First-principles data

Within GGA-PBEsol, the (10-10) facet of Cr3NiSb4 (space group P-3m1, no. 164) (10.3-Å-thick slab) is found to have a magnetization M of 1.1 μ_B/atom.

A slab model of the (110) surface of CoFe (t ≈ 10 Å, outermost Fe atoms replaced with Ti) was studied in r²SCAN (remark: doubtful), where its magnetization M equals 1.5 μ_B/atom.

Within BLYP, FePtNi2 (space group Imma) is found to have a magnetization M of 1.2 μ_B/atom.

Within GGA-PBE, Fe3Co2Ni (space group P4/mmm) is found to have a magnetization M of 2.1 μ_B/atom.

The (001) facet of Cr2TiS4 (space group C2/m, no. 12) (15.8-Å-thick slab) was studied in r²SCAN, where its magnetization M equals 0.9 μ_B/atom.

The (100) surface of RuCo5 (space group C2/m) (12.2 Å film) was studied in r²SCAN, where its magnetization M equals 1.6 μ_B/atom.

Within GGA-PBEsol, Heusler MnNi2Sb (space group Fm-3m) is found to have a magnetization M of 1.0 μ_B/atom. When MnNi2Sb (Fm-3m) is measured, the saturation moment per atom is 0.8175 μB (low-temperature magnetization).

The (0001) surface of D019 Fe3Ge (space group P63/mmc) (6.2 Å film) was studied in DFT-LDA, where its magnetization M equals 1.5 μ_B/atom.

Within GGA-PBE, the (110) surface of L10 FePd (space group P4/mmm) (9.6 Å film) is found to have a magnetization M of 1.7 μ_B/atom.

Within GGA-PBE, the (100) facet of LaMnFeGe2 (space group I-4m2, no. 119) (8.2-Å-thick slab) is found to have a magnetization M of 0.8 μ_B/atom.

A sheet of TiVS4 (space group P2/m) (1 layer) was studied in LDA (VWN), where its magnetization M equals 0.0 μ_B/atom.

Within GGA-PBE, the (110) facet of half-Heusler MnPtSb (6.6-Å-thick slab) is found to have a magnetization M of 1.3 μ_B/atom.